Computed values

crystal	symmetry	system	functional	cell volume per atom [Å^3/atom]	observed
hcp Ag	P63/mmc	+0.5% biaxial strain in the (0001) plane	PET-MAD-S 1.6 (machine-learned potential)	17.6	unstrained Ag (P63/mmc): volume = 17.81 Å³/atom (diffraction)